| Formula | Symmetry | Functional | Average volume per atom [Å^3/atom] | lab value |
|---|---|---|---|---|
| orthorhombic tridymite (SiO2) | C2221 | PBEsol | 15.4 | volume 15.08 Å³/atom (diffraction) |